Compound & Space group & System & Functional & Remark & Result & experiment \\
\hline
ordered ScAs0.5Sb0.5 & P4/mmm & P2/m ordering, 67% unlike pairs & HSE & - & density of states within about 0.4 eV of the Fermi level 0.102 states/eV per atom & - \\
Sc3FeS6 & R-3 & spin-polarized, FM & GGA-PBEsol & - & density of states within about 0.4 eV of the Fermi level 0.385 states/eV per atom; spin polarisation near the Fermi level -86.27 %; largest spin moment on one atom 1.101 μB & - \\
MgPt2Ni & P4/mmm & alternating spin-up and spin-down (001) planes & GGA-PBEsol & - & density of states within about 0.4 eV of the Fermi level 0.942 states/eV per atom; spin polarisation near the Fermi level -13.13 %; energy relative to the ferromagnetic start 0.00 meV per Ni atom & - \\
TiW3S7Te & P3m1 & - & LDA & - & density of states within about 0.4 eV of the Fermi level 0.167 states/eV per atom & - \\
TaMo3Se7Te & P3m1 & - & rev-vdW-DF2 & - & density of states within about 0.4 eV of the Fermi level 0.260 states/eV per atom & - \\
SrCa3Pt2Pd & R-3m & R-3m order with 25% unlike pairs & r²SCAN & - & density of states within about 0.4 eV of the Fermi level 0.316 states/eV per atom; energy relative to the R3m order with 50% unlike pairs 14.14 meV/atom & - \\
MnCoGe & Pnma & - & SOGGA & - & density of states within about 0.4 eV of the Fermi level 0.628 states/eV per atom; spin polarisation near the Fermi level -30.25 %; largest spin moment on one atom 3.021 μB & ordered moment 3.54 μB (for Mn, 1.2 K, neutron powder diffraction) \\
CuZn5O6 & P3m1 & - & GGA-PBEsol & doubtful: the cell isn't fully relaxed & density of states within about 0.4 eV of the Fermi level 0.278 states/eV per atom; spin polarisation near the Fermi level -21.99 %; largest spin moment on one atom 0.258 μB & - \\